First-principles data

Q: What does r2SCAN give for N<sub>2</sub>SeTi<sub>2</sub> [P6<sub>3</sub>/mmc]?
A: The atomic volume is 13 Å^3/atom.

Q: What does PET-MAD-S 1.6+D3(BJ) (machine-learned potential) give for AuCl<sub>3</sub> [P2<sub>1</sub>/c] (+2.25% (001) biaxial strain)?
A: The atomic volume is 26 Å^3/atom.
In experiments on unstrained AuCl3 (P21/c), the volume is 26.81 Å³/atom (diffraction).

Task: estimate the r2SCAN+D3(BJ) result for Br [Cmce].
Answer: atomic volume 31 Å^3/atom
When it is measured, the volume is 33.99 Å³/atom (250 K, diffraction).

Q: What does HSEsol give for Co<sub>4</sub>Ge<sub>3</sub>Ti [I4/mmm] (remark: doubtful)?
A: The atomic volume is 12 Å^3/atom.

Q: What does SevenNet-0 (machine-learned potential) give for In [Immm] (remark: doubtful: it relaxed to a cell whose proportions differ from the given one's by over 8%)?
A: The atomic volume is 28 Å^3/atom.
When In (I4/mmm) is measured, the volume is 26.14 Å³/atom (diffraction).

Task: estimate the r2SCAN result for LaN<sub>2</sub>OTa [Fmmm] (+1.5% (001) biaxial strain).
Answer: atomic volume 13 Å^3/atom

Q: What does rVV10 give for C<sub>14</sub>H<sub>18</sub>Au<sub>2</sub>Cl<sub>4</sub>N<sub>2</sub> [C2/m] (+0.75% (001) biaxial strain)?
A: The atomic volume is 11 Å^3/atom.
Measurements on unstrained C14H18Au2Cl4N2 (C2/m) find a volume of 11.88 Å³/atom (298 K, diffraction).

Task: estimate the r2SCAN result for Cu4Zr2Te5S [Cm] (+1.5% biaxial strain in the (001) plane).
Answer: atomic volume 25 Å^3/atom

Task: estimate the r2SCAN result for AsO<sub>6</sub>SbSr [P312].
Answer: atomic volume 14 Å^3/atom

Task: estimate the MACE-MPA-0 (machine-learned potential) result for Hf<sub>2</sub>O<sub>8</sub>TiZr [P-42m] (+1% (001) biaxial strain).
Answer: atomic volume 11 Å^3/atom

Q: What does PBEsol give for Cu<sub>4</sub>NbTi<sub>4</sub>W<sub>3</sub> [Fmm2]?
A: The atomic volume is 14 Å^3/atom.

Task: estimate the PET-OMAD-S+D3(BJ) (machine-learned potential) result for N2O [Pnma] (at 6 GPa).
Answer: atomic volume 11 Å^3/atom

Q: What does PBEsol give for NRuTa [P4/nmm]?
A: The atomic volume is 12 Å^3/atom.

Task: estimate the GFN1-xTB (tight binding) result for AsIn<sub>2</sub>P [P4/mmm].
Answer: atomic volume 20 Å^3/atom

Task: estimate the PBEsol result for SrSbS4 [P-1] (-1.5% biaxial strain in the (001) plane).
Answer: atomic volume 24 Å^3/atom

Task: estimate the PET-OMat-S (machine-learned potential) result for LiNaNiO<sub>2</sub>Rb [I-4m2].
Answer: atomic volume 16 Å^3/atom

Q: What does r2SCAN+D3(BJ) give for 1T-PtSe2 [P-3m1] (+1.5% biaxial strain in the (0001) plane)?
A: The atomic volume is 21 Å^3/atom.
Experiment gives unstrained PtSe2 (P-3m1) a volume of 20.18 Å³/atom (diffraction).

Task: estimate the PET-MAD-S 1.6 (machine-learned potential) result for Pd2CoSn4 [C2/m].
Answer: atomic volume 20 Å^3/atom

Q: What does SevenNet-0 (machine-learned potential) give for Ag (+0.75% (110) biaxial strain)?
A: The atomic volume is 18 Å^3/atom.
Experimentally, unstrained Ag (Fm-3m) has a volume of 17.05 Å³/atom (293 K, diffraction).

Task: estimate the HISS result for GaPd<sub>5</sub>Zr [P4/mmm] (under uniaxial strain of -1% in the [001] direction).
Answer: atomic volume 16 Å^3/atom

Q: What does PBEsol give for FeNbSb [P6<sub>3</sub>mc]?
A: The atomic volume is 17 Å^3/atom.

Q: What does MACE-MPA-0 (machine-learned potential) give for KNaNb<sub>2</sub>O<sub>6</sub> [Pmm2]?
A: The atomic volume is 13 Å^3/atom.

Q: What does r2SCAN give for Cu<sub>3</sub>MnZn<sub>4</sub> [P4/mmm] (-0.75% (100) biaxial strain) (remark: doubtful)?
A: The atomic volume is 13 Å^3/atom.

Task: estimate the PET-OMAD-S (machine-learned potential) result for Mg3Pb3Cu4In4 [C2/m] (C2/m order with 75% unlike pairs).
Answer: atomic volume 21 Å^3/atom

Q: What does r2SCAN give for HgCu5 [P4/mmm]?
A: The atomic volume is 13 Å^3/atom.

Task: estimate the PBEsol result for MgSiSr [Pnma] (under uniaxial strain of -2% in the [100] direction).
Answer: atomic volume 24 Å^3/atom

Task: estimate the SevenNet-l3i5 (machine-learned potential) result for UPb [Pm-3m].
Answer: atomic volume 28 Å^3/atom
In experiments on UPb (I41/amd), the volume is 27.57 Å³/atom (diffraction).

Task: estimate the PET-MAD-S 1.6+D3(BJ) (machine-learned potential) result for Al2Se5 [C2/m] (at 1.5 GPa).
Answer: atomic volume 24 Å^3/atom

Q: What does r2SCAN give for As<sub>5</sub>Ga<sub>2</sub>In<sub>3</sub> [C2]?
A: The atomic volume is 26 Å^3/atom.

Q: What does PBEsol give for C54 Al<sub>2</sub>Ru (under uniaxial strain of +1.2% in the [010] direction)?
A: The atomic volume is 14 Å^3/atom.

Task: estimate the optPBE-vdW result for Au<sub>9</sub>Li [Pmmm].
Answer: atomic volume 18 Å^3/atom

Task: estimate the r2SCAN+D3(BJ) result for Na<sub>2</sub>O<sub>4</sub>U [Cmmm].
Answer: atomic volume 16 Å^3/atom
When Na2O4U (Pccn) is measured, the volume is 14.49 Å³/atom (diffraction).